Calculated properties

Mn2FeCo3P3 in Amm2; PET-OMat-S (machine-learned potential); volume per atom 11 Å³/atom
TaNb5S4O4 in Pm; SevenNet-l3i5 (machine-learned potential); volume per atom 18 Å³/atom
MgZnO2 in R-3m; DFT (PBEsol); volume per atom 10 Å³/atom
SrSi2 in P4132; SevenNet-0 (machine-learned potential); volume per atom 24 Å³/atom [experiment: volume = 23.26 Å³/atom (diffraction)]
TaSiC2 in P3m1; DFT (PBE); volume per atom 12 Å³/atom
sodium telluride (Na2Te) in Fm-3m; DFT (PBEsol); volume per atom 32 Å³/atom [experiment: volume = 32.60 Å³/atom (diffraction)]
tin dioxide (SnO2) in P6222; DFT (PBE); volume per atom 23 Å³/atom [experiment: SnO2 (P42/mnm): volume = 11.92 Å³/atom (diffraction)]
Ni2GaSb in Pmn21; PET-OMat-S (machine-learned potential); volume per atom 15 Å³/atom
Mg2SeTe in P-6m2; PET-OMAD-S (machine-learned potential); volume per atom 23 Å³/atom
Si5CGe4 in Imm2; DFT (PBEsol); volume per atom 19 Å³/atom
ZnGePAs in R3m; PET-OMat-S (machine-learned potential); volume per atom 22 Å³/atom
Sn2S3Se in Pm; PBE+D3(BJ); volume per atom 23 Å³/atom
Ga4SeS3 in Cm; PBE+D3(BJ); volume per atom 23 Å³/atom
GeSb2Te4 in R-3m; PET-MAD-S 1.6 (machine-learned potential); volume per atom 30 Å³/atom
Pb4Si4C5Ge3 in Pm; r2SCAN meta-GGA; volume per atom 18 Å³/atom
Nb2MoWS4Se4 in Pm; rVV10; volume per atom 21 Å³/atom
Pt4Pd in C2/m; PET-MAD-S 1.6 (machine-learned potential); volume per atom 15 Å³/atom
InGaBi2 in P3m1; DFT (PBEsol); volume per atom 35 Å³/atom
tungsten disulfide (WS2) in P63/mmc; PBE+D3(BJ); volume per atom 17 Å³/atom [experiment: volume = 17.68 Å³/atom (diffraction)]
Mg2TiSn3O10 in Cm; DFT-LDA; volume per atom 12 Å³/atom
Zr2NbCN2 in Imm2; r2SCAN meta-GGA; volume per atom 12 Å³/atom
ZnHgSTe in R3m; DFT (PBE); volume per atom 28 Å³/atom
Co2Cu in P-3m1; MEAM (force field); volume per atom 11 Å³/atom
wurtzite AlP in P63mc; DFT-LDA; volume per atom 20 Å³/atom
Sr3Ti2RuO9 in P-3m1; DFT (PBEsol); volume per atom 12 Å³/atom
NbMoWS6 in P1; PBE+D3(BJ); volume per atom 17 Å³/atom
In2Ga2S3Se in Pm; DFT (PBEsol); volume per atom 22 Å³/atom
Ti5Te2Se2 in C2/m; PET-OMat-S (machine-learned potential); volume per atom 20 Å³/atom
BaSrHf2O6 in Fm-3m; SevenNet-l3i5 (machine-learned potential); volume per atom 15 Å³/atom
B2 FeCo in Pm-3m; EAM (force field); volume per atom 11 Å³/atom [experiment: volume = 11.66 Å³/atom (diffraction)]
Bi2Te2Se in R3m; RPBE+D3; volume per atom 33 Å³/atom
Ga2AlAs3 in Imm2; DFT (PBE); volume per atom 24 Å³/atom